First-principles data

DFT (r2SCAN) gives rhombohedral La₃O₃(BO₃) [R3̄] a crystallographic density D_x of 5.50 g/cm3 and an atomization energy per atom of 6.81 eV/atom.
r²SCAN+U gives orthorhombic FeO(OH) [Fdd2] a maximum atomic magnetic moment μ_max of 3.95 μB, a magnetization of 0.00 T and an energy of the lowest non-ferromagnetic order relative to the ferromagnetic state of -175.5 meV per magnetic atom. In the lab, FeO(OH) (Pnma) shows an ordered moment of 3.8 μB (powder, for Fe, quoted from Bocquet and Kennedy). In the lab, FeO(OH) (α, goethite, Pnma) shows a saturation magnetisation of 0.0025 T (298 K, approximate, weak ferromagnetism of antiferromagnet).
r²SCAN+rVV10 gives orthorhombic VIBr₂ [Cmcm] (remark: the magnetic order is undecided) a magnetic moment of 0.50 Bohr magnetons per atom.
DFT (PBEsol) gives tetragonal RuOs₂O₆ [P4₂/mnm] an atomic volume of 10.5 Å³ per atom.
r²SCAN+U gives K2Ni3O6(O2) [P-1] a magnetic moment of 0.00 Bohr magnetons per atom.
PBEsol+DMFT at 600 K, paramagnetic predicts that hexagonal LiVCl₃ [P6₃22] (double counting: following, kelvin: 600) has a PM-phase electronic gap within DMFT of 2.6 eV, a largest persistent on-site moment along one axis in the paramagnetic DMFT solution of 2.9 μB and a largest instantaneous local magnetic moment along one axis from DMFT of 3.01 μB.
DFT (r2SCAN) predicts that LiMn2FeO4 [Pmn21] has a calculated direct band gap of 1.32 eV.
r²SCAN+rVV10 predicts that hexagonal K₃BeH₅ [P6₃mc] has a crystallographic density D_x of 1.53 g/cm3, a decomposition energy (negative if stable) of 48 meV/atom and an atomization energy per atom of 2.37 eV/atom.
DFT (r2SCAN) predicts that hexagonal HfAuAl [P6₃mc] (non-spin-polarized) has an atomic volume of 18.4 Å³ per atom.
DFT (r2SCAN) gives tetragonal BaCu₂(BO₃)₂ [I4/mcm] a maximum atomic magnetic moment μ_max of 0.64 μB, a magnetization of 0.00 T and an energy of the lowest non-ferromagnetic order relative to the ferromagnetic state of -18 meV per magnetic atom.
DFT (r2SCAN) predicts that orthorhombic Re₄CoOsIr₂ [Amm2] has a magnetic moment of 0.00 Bohr magnetons per atom.
DFT (r2SCAN) predicts that cubic LiCuTe [F4̄3m] has an enthalpy of formation of -0.56 eV/atom.
G0W0@r²SCAN gives rhombohedral KCaCl₃ [R3c] a smallest direct energy gap from single-shot GW with r²SCAN orbitals and eigenvalues of 8.64 eV and a r2SCAN-based G0W0 direct–fundamental gap difference of 0.00 eV.
DFT (PBE) gives trigonal Cr₂Te₃ [P3̄1c] a magnetic moment of 1.21 Bohr magnetons per atom. When it is measured, the net moment is 0.8 μB/atom (from magnetisation measurements).
a learned potential, on a structure that the potential relaxed and DFT didn't predicts that monoclinic La₃Te₄ [C2/m] has a volume after relaxation with a machine-learning interatomic potential instead of DFT of 37.10 Å³ per atom, a MLIP formation energy (MLIP-relaxed structure, no DFT relaxation) of -1.763 eV/atom and a MLIP energy above competing phases (MLIP-relaxed structure, no DFT relaxation) of 67 meV/atom. Experimentally, La3Te4 (I-43d) has a volume of 31.79 Å³/atom (diffraction).
DFT (r2SCAN) gives orthorhombic Lu₁₂Ni₄PdSn [Immm] a crystallographic density D_x of 10.39 g/cm3, an atomization energy per atom of 4.79 eV/atom and a N(E_F) of 0.712 per eV per atom.